Task: estimate the DFT-r2SCAN result for LiNO2 (space group Imm2, orthorhombic).
Answer: calculated bandgap energy 2.44 eV

Q: What does AM05 give for CoNiPd2 (space group P3m1, trigonal)?
A: The magnetic moment is 0.79 μB per atom.

Task: estimate the DFT-r2SCAN result for a sheet of InSe.
Answer: electron affinity (EA) 4.38 eV

Task: estimate the DFT-PBEsol result for FeMo (space group Cmme, orthorhombic).
Answer: D(E) averaged from about 0.2 eV below to about 0.2 eV above EF 0.760 states/eV per atom, spin polarization near EF 0.89 % and maximum spin magnetic moment on a single atom 2.215 μ_B

Q: What does DFT-PBEsol give for LiBiO3 (space group R-3)?
A: The E_f is -1.28 eV per atom.

Q: What does optB88-vdW give for CoIr3Si4 (space group Pm, monoclinic)?
A: The calculated bandgap energy is 0.00 eV.

Q: What does DFT-PBE give for A-type Lu2O3 (space group P-3m1)?
A: The mean atomic volume is 12.7 Å³ per atom.
Measurements on Lu2O3 (I213) find a volume of 13.94 Å³/atom (diffraction).

Q: What does PET-OMat-S (machine-learned potential) give for C4Si2TaW (space group P3m1, trigonal) (-2.4% (0001) biaxial strain)?
A: The energy difference ΔE with respect to the unstrained lattice is 16.03 meV/atom and the mean biaxial stress (tension positive) is -8.971 GPa.

Q: What does DFT-PBE give for La2FeAlO6 (space group P4/mmm) (at 10 GPa)?
A: The D(E) averaged from about 0.2 eV below to about 0.2 eV above EF is 0.248 states/eV per atom and the spin polarization near EF is -57.63 %.

Q: What does HSE06+D3(BJ) give for LaYTa2S8 (space group Cm)?
A: The calculated lowest direct bandgap is 1.308 eV.

Task: estimate the DFT-HSE06 result for As2GaIn (space group P3m1, trigonal).
Answer: calculated bandgap energy 0.31 eV
Experiment gives Ga0.5In0.5As (alloy) a band gap of 0.8 eV (polycrystal, 100 K, direct, n = 5e16 to 2.5e18 cm-3, photoconductivity).

Q: What does PBE+U give for rutile VO2 (space group P42/mnm)?
A: The D(E) averaged from about 0.2 eV below to about 0.2 eV above EF is 0.597 states/eV per atom, the spin polarization near EF is 100 % and the maximum spin magnetic moment on a single atom is 1.175 μ_B.

Task: estimate the SevenNet-l3i5 (machine-learned potential) result for Al3N8Nb3 (space group P-6, hexagonal).
Answer: bulk modulus 134 GPa

Q: What does PET-OMAD-S (machine-learned potential) give for niobium(IV) oxide (space group C2/m, monoclinic) (uniaxially strained by -4.5% along [001]) (remark: doubtful: it relaxed to a cell whose proportions differ from the given one's by over 8%)?
A: The mean atomic volume is 12.8 Å³ per atom.
In the lab, unstrained NbO2 (I41/a) shows a volume of 11.72 Å³/atom (diffraction).

Q: What does DFT-PBE give for manganese monosulfide (space group Fm-3m, cubic) (remark: not the ground state)?
A: The bulk modulus is 56 GPa.
In the lab, it shows a bulk modulus of 81 GPa (298 K, isothermal).

Q: What does DFT-PBE give for MoTa (space group Cmmm, orthorhombic) (+0.75% (100) biaxial strain) (remark: without LO-TO splitting)?
A: The maximum zone-center phonon frequency (no LO-TO splitting) is 210 1/cm.